PBE predicts that MgZrIr6Si4 (P6/mmm) has a theoretical band-gap energy of 0.00 eV.
HSE06@PBE gives HfZrCl8 (P2) (+1.5% biaxial strain in the (001) plane, other dimensions held) a theoretical band-gap energy of 5.25 eV.
When unstrained GeS (orthorhombic, Pnma) is measured, the band gap is 1.8 eV. rev-vdW-DF2 predicts that orthorhombic GeS (+1.2% biaxial strain in the (100) plane) has a theoretical band-gap energy of 1.31 eV.
HSEsol gives Ag2In2SeTe3 (Pm) (Pm order with 50% unlike pairs) a theoretical band-gap energy of 0.00 eV.
Measurements on WSSe (P3m1) find an optical gap of 1.84 eV (film, 1 layer, photoluminescence band centre). GW (G0W0 from PBE) gives 2H-WSSe (remark: doubtful) a theoretical band-gap energy of 1.12 eV.
Measurements on unstrained Na2MoO4 (Fd-3m) find an optical gap of 4.57 eV (absorption edge from [F(R)hv]^2 plot, UV-Vis diffuse reflectance). rev-vdW-DF2 gives Na2MoO4 (Fd-3m) (+1% uniaxial strain along [001]) a theoretical band-gap energy of 4.45 eV.
r2SCAN predicts that La2ScAlO6 (P4/mmm) (on the lattice of La2FeAlO6) has a theoretical band-gap energy of 3.37 eV.
Experimentally, unstrained ZnF2 (P42/mnm) has a band gap of 7.0 eV. PBEsol gives rutile ZnF2 (P42/mnm) (+1.6% uniaxial strain along [100]) a theoretical band-gap energy of 3.36 eV.
In the lab, unstrained CdF2 (Fm-3m) shows a band gap of 8.0 eV (approximate value). GW (G0W0 from LDA) predicts that fluorite CdF2 (Fm-3m) (+0.8% biaxial strain in the (111) plane) has a theoretical band-gap energy of 5.58 eV.
PBE predicts that Y6ScInN8 (C2/m) (+2% biaxial strain in the (001) plane, other dimensions held) has a theoretical band-gap energy of 0.52 eV.
r2SCAN predicts that NbWC (P3m1) (+1% uniaxial strain along [11-20]) has a theoretical band-gap energy of 0.00 eV.
WC predicts that Si3GeO8 (C2) (+3.38% shear strain between [010] and [001]) has a theoretical band-gap energy of 4.82 eV.
PBE gives Ag3In4Sb (Pm) (+2.25% shear strain between [100] and [010]) a theoretical band-gap energy of 0.00 eV.
When NaTaO3 (phase not stated) is measured, the band gap is 4.0 eV (powder, NiO-loaded photocatalyst). PBE0@PBE gives cubic NaTaO3 a theoretical band-gap energy of 4.81 eV.
Measurements on unstrained PbBr2 (Pnma) find a band gap of 4.1 eV (8 K, two-photon excitation spectroscopy). HSE06 predicts that PbBr2 (Cmce) (+1% biaxial strain in the (001) plane, other dimensions held) has a theoretical band-gap energy of 3.39 eV.
rVV10 predicts that ScBN2 (P-6m2) (on the lattice of AlBN2) has a theoretical band-gap energy of 0.00 eV.
HSE06@PBE gives PbZnSnSe4 (I-4) (+1% uniaxial strain along [001]) a theoretical band-gap energy of 1.18 eV.
GW (G0W0 from PBE) predicts that H4SnN2F2 (C2/m) (+2.25% shear strain between [001] and [010]) has a theoretical band-gap energy of 5.54 eV.
PBE gives ZrTiSi2 (Pmn2_1) (+2% biaxial strain in the (010) plane, other dimensions held) a theoretical band-gap energy of 0.00 eV.
PBE gives GaAl3B2P6 (Cm) (-1.5% biaxial strain in the (100) plane) a theoretical band-gap energy of 0.67 eV.
As measured, SiC (P63mc) has a band gap of 2.86 eV (α (mainly 6H), 298 K). MS2 gives 6H-SiC (P63mc) a theoretical band-gap energy of 2.34 eV.
PBEsol gives NiCuAl2 (Imm2) a theoretical band-gap energy of 0.00 eV.
PBE gives SnGe (F-43m) (+2.25% shear strain between [110] and [001]) a theoretical band-gap energy of 0.00 eV.
PBE0 predicts that Cu2InGaO4 (P-3m1) (on the lattice of Cu2InAlO4) has a theoretical band-gap energy of 2.81 eV.